Simulation summary

* orthopyroxene MgGeO3: r2SCAN meta-GGA electron Frohlich coupling 1.68, electron polaron binding 130 meV, electron polaron mass 0.54 m_e, mean longitudinal polar phonon 75 meV
* Ni2NbAl (Fm-3m): r2SCAN meta-GGA highest phonon frequency 329 cm-1, mean phonon frequency 177 cm-1, Debye temperature of the mean phonon frequency 339 K, widest phonon gap 84 cm-1, zero point energy 32.8 meV/atom, isochoric specific heat at 298 K 0.391 J/(g K) [experimental value: Debye temperature = 300 K (calorimetric, low-temperature specific heat)]